First-principles data

orthorhombic NiMn2B2O6 (Pnn2), transition: Curie / r2SCAN+U fit to orders, Monte Carlo / T_C (energy-mapping method) 49 K
monoclinic AlCo2SrO6 (C2/m) / r2SCAN meta-GGA / theoretical density 4.59 g/cm3 / decomposition energy ΔE_d (compound minus competing phases) 21 meV per atom / cohesive energy 5.38 eV/atom
triclinic LiOH·3H2O (P1) / r2SCAN+D4 / calculated minimum vertical gap between the valence and conduction bands 5.60 eV
monoclinic Mn2ZnLiS4 (Pc), transition: Curie / r2SCAN linear response, mean field / mean-field Curie temperature from linear-response theory 154 K
hexagonal aluminium fluoride (AlF3) (P6322) / HSE06 hybrid DFT / average volume per atom 9.8 Å^3/atom; vs lab value: AlF3 (R-3c): volume 10.90 Å³/atom (diffraction)
HgGa2Te4 (I-42m) / r2SCAN+rVV10 / theoretical density 6.58 g/cm3 / decomposition energy ΔE_d (compound minus competing phases) 181 meV per atom / cohesive energy 2.57 eV/atom / total DOS at the Fermi energy 0.08 per eV per atom; vs lab value: HgGa2Te4 (defect chalcopyrite or defect stannite): density 6.42 g/cm³ (298 K)
cubic LuLiCs2F6 (Fm-3m) / HSE06 hybrid DFT / calculated E_g 9.38 eV
AlBAs2 (I-42d) / HSE06 hybrid DFT / calculated minimum vertical gap between the valence and conduction bands 1.43 eV / theoretical density 4.37 g/cm3 / decomposition energy ΔE_d (compound minus competing phases) 150 meV per atom
orthorhombic Cd4RbSb3 (Cmcm) / r2SCAN+rVV10 / incompressibility 37 GPa
orthorhombic TlAu3K2 (Pmma) / DFT (PBE) / theoretical density 8.15 g/cm3 / decomposition energy ΔE_d (compound minus competing phases) -5 meV per atom / cohesive energy 2.44 eV/atom / total DOS at the Fermi energy 0.109 per eV per atom
rutile MnF2 (P42/mnm) / r2SCAN+rVV10 / theoretical density 4.00 g/cm3 / decomposition energy ΔE_d (compound minus competing phases) -159 meV per atom / cohesive energy 4.65 eV/atom; vs lab value: density 3.98 g/cm³ (given as specific gravity), cohesive energy 4.44 eV per atom (heats of formation)
tetragonal lithium metaborate (LiBO2) (P41212) / DFT (PBE) / theoretical density 2.77 g/cm3 / decomposition energy ΔE_d (compound minus competing phases) 25 meV per atom / cohesive energy 5.89 eV/atom; vs lab value: LiBO2 (P21/c): density 2.18 g/cm³
Mg4Pd7As6 (Im-3m) / DFT (PBE) / heat of formation -0.54 eV/atom
CoMn2F6 (P42/mnm) / r2SCAN+U / heat of formation -2.75 eV/atom
trigonal SnPd2AgSe4 (P-3m1) / r2SCAN meta-GGA / G 13 GPa / tensile modulus 36 GPa
cubic PdBaGe (P213) / r2SCAN meta-GGA / heat of formation -0.82 eV/atom
hexagonal molybdenum tribromide (MoBr3) (P63/mcm) / r2SCAN+U+rVV10 / theoretical density 4.66 g/cm3 / decomposition energy ΔE_d (compound minus competing phases) 30 meV per atom; vs lab value: density 4.89 g/cm³ (hexagonal, 298 K)
cubic ZnCuPtPd (F-43m) / r2SCAN meta-GGA / magnetic moment per atom 0.00 μB/atom
trigonal magnesium nitride chloride (Mg2NCl) (P3m1) / r2SCAN meta-GGA / calculated E_g 2.83 eV
orthorhombic Tl2PdSr (Cmcm) / DFT (PBE) / average volume per atom 26.8 Å^3/atom; vs lab value: volume 25.20 Å³/atom (273 K, diffraction)
monoclinic Mo3U2Ge4 (P21/c) / r2SCAN meta-GGA / heat of formation -0.33 eV/atom
tetragonal InAu2Y2 (P4/mbm) / DFT (PBE) / heat of formation -0.84 eV/atom
tetragonal GaMn2SrGe (I4mm) / r2SCAN meta-GGA / magnetic moment per atom 0.00 μB/atom
monoclinic ReSbTe (C2/m) / r2SCAN+rVV10 / magnetic moment per atom 0.00 μB/atom
tetragonal Cu4RbS3 (P4/mmm) / r2SCAN meta-GGA / average volume per atom 18.0 Å^3/atom
trigonal FeMnCs2Cl6 (P-3m1) / r2SCAN+U+rVV10 / average volume per atom 27.2 Å^3/atom
Cs2NiO3 (C2/c) / r2SCAN+U / magnetic moment per atom 0.33 μB/atom
UZr2TaN4 (R3m) / r2SCAN meta-GGA / heat of formation -1.66 eV/atom
rhombohedral PbNi3SbS2 (R-3m) / r2SCAN meta-GGA / magnetic moment per atom 0.00 μB/atom
tetragonal W3TaSi8 (P4/mmm) / r2SCAN meta-GGA / magnetic moment per atom 0.00 μB/atom
orthorhombic HgPbF3 (Cmce) / DD-r2SCANH with spin-orbit coupling / E_g^dir − E_g (DD-r2SCANH) 0.65 eV
KSiBO4 (R-3m) / r2SCAN+rVV10 / magnetic moment per atom 0.00 μB/atom